[HSEsol] FeHgBa2S4 (P4/mmm, No. 123), +1% biaxial strain parallel to (110): calculated bandgap = 0.00 eV
[LDA] Ni3PdPt4Si8 (Pm, No. 6), -2.4% (001) biaxial strain, out-of-plane dimension fixed: calculated bandgap = 0.00 eV
[PBEsol] L12 Pt3Pd (remark: doubtful): ⟨v_F⟩ = 2.929 10⁵ m/s
[rigid-ion Morse (force field)] tetragonal strontium titanate, -0.75% biaxial strain parallel to (001) (remark: doubtful: this method may have relaxed the cell to another structure than the given one): wavenumber of the lowest-lying optical phonon at the Brillouin zone centre (negative if imaginary) = 171.2 cm^-1
[HSE06] BiSbSe3, two-dimensional crystal: ionization energy = 6.02 eV
[HSE06@PBE] GaAl3P4 (P-43m, No. 215), -0.75% uniaxial strain parallel to [001]: calculated bandgap = 2.24 eV
[PBEsol] NbW (Cmmm): mean atomic volume = 16.4 Å³ per atom
[revPBE+D3(BJ)] SnSSe (P3m1, No. 156), +1.6% biaxial strain parallel to (0001): calculated lowest direct bandgap = 0.813 eV
[PBE] AlInP2 (R3m, No. 160), +1% biaxial strain parallel to (0001): directionally averaged hole effective mass (harmonic mean) = 0.292 m₀, E_strain = 2.180 meV per atom, average in-plane stress (tensile positive) = 1.462 GPa
[PBEsol] Sn3Se2Te (P-3m1) (remark: doubtful): single-crystal elastic constant C44 = 51.61 GPa, ν_H = 0.251, polycrystalline longitudinal elastic wave velocity v_l = 3.865 km/s, aggregate shear-wave velocity V_S = 2.229 km/s, θ_D from elastic constants = 243.7 K
[PBEsol] Ni2EuKAs2 (P-3m1, No. 164): highest spin moment of any atom = 6.371 Bohr magnetons
[PET-OMat-S (machine-learned potential)] strontium nickel molybdate (I4/m, No. 87), +2% uniaxial strain parallel to [100]: mean atomic volume = 12.7 Å³ per atom [measured: unstrained Sr2NiMoO6 (I4/m): volume 12.16 Å³/atom (diffraction)]
[PET-MAD-S 1.6+D3(BJ) (machine-learned potential)] CdHgSSe (P3m1): single-crystal elastic constant C44 = 12.11 GPa, ν_H = 0.376, polycrystalline longitudinal elastic wave velocity v_l = 3.350 km/s, aggregate shear-wave velocity V_S = 1.495 km/s, θ_D from elastic constants = 167.3 K
[optB88-vdW] Ti2SiGe (P-6m2, No. 187): calculated bandgap = 0.00 eV
[PET-OMAD-S+D3(BJ) (machine-learned potential)] Al3PAsSb (P3m1, No. 156), -2% uniaxial strain parallel to [11-20]: wavenumber of the lowest-lying optical phonon at the Brillouin zone centre (negative if imaginary) = 48.59 cm^-1
[PBE] ZnPbSe2, two-dimensional crystal, strained +4.5% along both in-plane axes (remark: without LO-TO splitting): highest phonon wavenumber at q = 0 (without LO–TO splitting) = 197 cm^-1
[r2SCAN+D3(BJ)] rocksalt zinc oxide: mean atomic volume = 9.6 Å³ per atom [measured: ZnO (P63mc): volume 11.80 Å³/atom (diffraction)]
[GFN1-xTB (tight binding)] AlB3N4 (Imm2, No. 44), external pressure of 0.5 GPa (remark: doubtful: it relaxed to a cell whose proportions differ from the given one's by over 8%): directionally averaged hole effective mass (harmonic mean) = 1.350 m₀
[AM05] NaTl-type LiCd (Fd-3m): bulk elastic modulus = 41 GPa
[LDA] Sb (Pm-3m), at 2 GPa: ⟨v_F⟩ = 16.13 10⁵ m/s
[rev-vdW-DF2] SnGe3Se3Te (Pm, No. 6): lattice parameter a = 4.457 Å, unit-cell edge length b = 4.041 Å, c lattice constant = 11.43 Å, mass density = 5.655 g/cm³, ⟨d_NN⟩ = 2.637 Å, conventional-cell β = 90.77 °
[PBEsol] thortveitite-type magnesium pyroarsenate, +1.6% uniaxial strain parallel to [100] (remark: without LO-TO splitting): highest phonon wavenumber at q = 0 (without LO–TO splitting) = 962 cm^-1 [measured: unstrained Mg2As2O7 (C2/m): highest zone-centre phonon 1006 cm⁻¹ (powder, highest infrared absorption maximum)]
[PBE] Cs2AgInBr3Cl3 (Cmmm) (remark: doubtful: it includes the strain energy of another functional's geometry): ΔH_f = -1.27 eV per atom
[GW (G0W0@PBEsol)] HZO (Cmmm, No. 65): calculated lowest direct bandgap = 5.246 eV